With r²SCAN, we obtain for LiCoO₂ [P2₁/m, monoclinic] (no spin) a ΔEf of -1.71 eV/atom. When LiCoO2 (R-3m) is measured, the formation enthalpy is -678.1 kJ/mol, or -1.757 eV/atom (powder, 298 K, high-temperature oxide melt drop solution calorimetry).